Simulation summary

- W4GeSi7 [P4mm]: HSE12s+SOC theoretical band gap 0.00 eV
- TaRu3 [I4/mmm], on the lattice of WRu3: rev-vdW-DF2 theoretical band gap 0.00 eV
- BeAl2SiAs4 [I-42m]: HSE06 hybrid DFT theoretical band gap 1.84 eV
- Sr<sub>2</sub>CN<sub>2</sub>F<sub>2</sub> [P-3m1, no. 164], +1% strain applied along the [1-100] axis: HSE06 hybrid DFT theoretical band gap 4.94 eV
- K<sub>6</sub>O<sub>2</sub>S [P-31m, no. 162], external pressure of 3 GPa: PBEsol0 theoretical band gap 3.00 eV
- molybdenum monophosphide [Cmcm, no. 63]: r2SCAN+rVV10 theoretical band gap 0.00 eV [experiment: MoP (P-6m2): band gap 0 eV (a metal, no gap)]
- SnZnS<sub>2</sub> [Pmc2<sub>1</sub>, no. 26]: r2SCAN+rVV10 theoretical band gap 0.49 eV
- chalcopyrite copper indium disulfide [I-42d, no. 122]: HSE06 hybrid DFT theoretical band gap 1.29 eV [experiment: band gap 1.5 eV (tetragonal, direct)]
- In<sub>3</sub>Hg<sub>2</sub>Au<sub>3</sub>Te<sub>8</sub> [P-4, no. 81], fixed Ag<sub>3</sub>Hg<sub>2</sub>In<sub>3</sub>Te<sub>8</sub> cell: SCAN+rVV10 theoretical band gap 0.00 eV
- ZnHg<sub>2</sub>Se<sub>3</sub> [P3m1, no. 156]: r2SCAN meta-GGA theoretical band gap 0.00 eV
- BeMgSe<sub>2</sub> [P-4m2, no. 115]: DD-r2SCANH theoretical band gap 4.30 eV
- ordered Al<sub>1.5</sub>Ga<sub>0.5</sub>CO [Fmm2, no. 42], +0.8% strain applied along the [010] axis: HISS theoretical band gap 2.56 eV
- PbCa<sub>2</sub>Te<sub>3</sub> [P-3m1, no. 164]: HSE06 hybrid DFT theoretical band gap 2.22 eV
- GaLuO<sub>3</sub> [Imma, no. 74]: PBEsol+D3 theoretical band gap 3.49 eV
- In2Ga4SbP5 [Cm]: AK13 theoretical band gap 0.60 eV
- Ag<sub>2</sub>RuW [Cmcm, no. 63], fixed WRuIr<sub>2</sub> cell: HSE06 hybrid DFT theoretical band gap 0.00 eV